| crystal | symmetry | system | lab value | method | result |
|---|---|---|---|---|---|
| trigonal Nb<sub>2</sub>Pb<sub>4</sub>C<sub>3</sub>Ge<sub>3</sub> | P3m1, #156 | - | - | PBE | E<sub>form</sub> 0.65 eV atom⁻¹ |
| monoclinic Mg<sub>2</sub>LaTaO<sub>6</sub> | C2/m, #12 | - | - | PBE | density 5.591 g/cm³; mean nearest-neighbour distance 2.025 angstrom; lattice constant a 10.99 angstrom; lattice constant b 5.413 angstrom; c-axis lattice parameter 5.250 angstrom; angle between the a and c axes of the conventional cell 117.9 deg |
| tetragonal chromium nitride | I4/mmm, #139 | (001) in-plane biaxial strain of -4.5%, no out-of-plane cell relaxation | - | r2SCAN | magnetization M 0.00 Bohr magnetons per atom |
| rhombohedral ordered Si<sub>0.5</sub>Ge<sub>0.25</sub>Sn<sub>0.25</sub> | R3m, #160 | strained +1.5% in shear between [11-20] and [0001] | - | PBE | calculated bandgap 0.00 eV |
| tetragonal Hf<sub>2</sub>ZrTi<sub>2</sub>N<sub>5</sub> | I4/mmm, #139 | (001) biaxial strain, ε = +1.5% | - | PBEsol | lattice strain perpendicular to the (001) planes -0.622 % |
| L12 Au<sub>3</sub>Cu | - | (001) biaxial strain, ε = +1.5% | - | PET-OMat-S (machine-learned potential) | lowest ω<sub>opt</sub>(Γ) (< 0 if imaginary) 70.46 1/cm |
| orthorhombic Ga<sub>3</sub>PAsSb | Imm2, #44 | ε_[001] = +1.2%, uniaxial | - | PBEsol | lattice constant a 4.045 angstrom; lattice constant b 4.046 angstrom; c-axis lattice parameter 17.38 angstrom; density 5.100 g/cm³; mean nearest-neighbour distance 2.459 angstrom; shortest Sb–neighbor distance in the first coordination shell 2.593 angstrom |
| δ-yttrium dihydride | - | - | volume 11.71 Å³/atom (diffraction) | LDA | volume 11.1 A^3/atom |